DFT results

1. GaIn2Sc3N6 in P-3m1, neutral interstitial O atom (O_i), periodic cell with 36 atoms: HSE computed max. energy gap near EF 1.506 eV, computed E_gap (HOMO-LUMO) 1.506 eV
2. CrLa3BeS7 in P63, neutral interstitial O atom (O_i), periodic cell with 24 atoms: r²SCAN (remark: not the ground state) computed max. energy gap near EF 1.456 eV, computed E_gap (HOMO-LUMO) 1.456 eV
3. BiLaNa2Te4 in P2/m, Zr substitutional on La (ZrLa), 1 of 4 replaced: HSE computed max. energy gap near EF 1.206 eV, computed E_gap (HOMO-LUMO) 0.482 eV, cell spin magnetic moment 1 μB, maximum local spin moment 0.708 μB
4. ordered Cd0.75Zn0.25S0.5Te0.5 in Pmm2: CAM-B3LYP computed max. energy gap near EF 3.797 eV, computed E_gap (HOMO-LUMO) 3.797 eV
5. SnPt2S4Se2 in P3m1: HSE06+D3(BJ) computed max. energy gap near EF 1.107 eV, computed E_gap (HOMO-LUMO) 1.107 eV
6. ordered BaZr0.5Ti0.5O3 in Fm-3m, neutral interstitial F atom (F_i), periodic cell with 30 atoms: HSE computed max. energy gap near EF 3.041 eV, computed E_gap (HOMO-LUMO) 3.041 eV, cell spin magnetic moment 1 μB, maximum local spin moment 0.590 μB [expt.: undoped BaZr0.5Ti0.5O3 (alloy, Pm-3m): band gap 3.3 eV (diffuse reflectance)]
7. ordered AgGaSe1.5Te0.5 in C2, Ge substitutional on Ga (GeGa), 1 of 8 replaced: HSE computed max. energy gap near EF 0.705 eV, computed E_gap (HOMO-LUMO) 0.000 eV
8. ordered Ga0.8Al0.2P0.6As0.4 in Cm: HSE computed max. energy gap near EF 2.118 eV, computed E_gap (HOMO-LUMO) 2.118 eV
9. Al3Ga2In2As7 in Cm: GGA-PBEsol computed max. energy gap near EF 0.261 eV, computed E_gap (HOMO-LUMO) 0.261 eV
10. AlLa3BeS7 in P63: optB86b-vdW computed max. energy gap near EF 2.132 eV, computed E_gap (HOMO-LUMO) 2.132 eV
11. Zr3GeO8 in I-42m, Pb substitutional on Ge (PbGe), 1 of 4 replaced: LDA computed max. energy gap near EF 2.949 eV, computed E_gap (HOMO-LUMO) 2.949 eV
12. ScCsS2 in R3m: GGA-PBEsol computed max. energy gap near EF 1.600 eV, computed E_gap (HOMO-LUMO) 1.600 eV